* InBAsSb [R3m]: LDA average volume per atom 20 Å³ per atom
* D022 TiAl$_{3}$, at 6 GPa: LDA average volume per atom 14 Å³ per atom
* rocksalt NaBr: GGA-PBEsol average volume per atom 26 Å³ per atom [experiment: volume = 26.65 Å³/atom (305 K, diffraction)]
* Pd [Fm-3m], at 4.5 GPa: GGA-PBE average volume per atom 15 Å³ per atom [experiment: Pd (Fm-3m) at ambient pressure: volume = 14.71 Å³/atom (diffraction)]
* Fe4PtNi3 [C2/m], -1% biaxial strain in the (001) plane: EAM (force field) average volume per atom 11 Å³ per atom
* SnPb$_{3}$TeSe$_{3}$ [Cm]: MACE-MPA-0 (machine-learned potential) average volume per atom 32 Å³ per atom
* BC8 Si: PET-OMat-S (machine-learned potential) average volume per atom 18 Å³ per atom [experiment: volume = 18.26 Å³/atom (diffraction)]
* Pt [Fm-3m], -0.5% biaxial strain in the (001) plane: GGA-PBE average volume per atom 16 Å³ per atom [experiment: unstrained Pt (Fm-3m): volume = 15.08 Å³/atom (diffraction)]
* ScPb$_{2}$SbO$_{6}$ [I4/mmm]: PET-OMat-S (machine-learned potential) average volume per atom 14 Å³ per atom
* Al$_{2}$PSb [R3m], at 1 GPa: GGA-PBE average volume per atom 25 Å³ per atom
* Fe2CoPtNi4 [Pmm2], +1.5% uniaxial strain along [010]: GGA-PBEsol average volume per atom 11 Å³ per atom
* A-type Y2O3 [P-3m1], -2% biaxial strain in the (10-10) plane: LDA average volume per atom 13 Å³ per atom [experiment: unstrained Y2O3 (Ia-3): volume = 14.91 Å³/atom (diffraction)]